First-principles data

1. rhombohedral STO (SrTiO3) [No. 160], same cell size and shape as BaTiO3: GW (G0W0 from PBE) calculated minimum vertical band gap 4.826 eV [expt.: unstrained SrTiO3 (cubic perovskite, Pm-3m): smallest direct gap = 3.77 eV (single crystal, 300 K, spectroscopic ellipsometry)]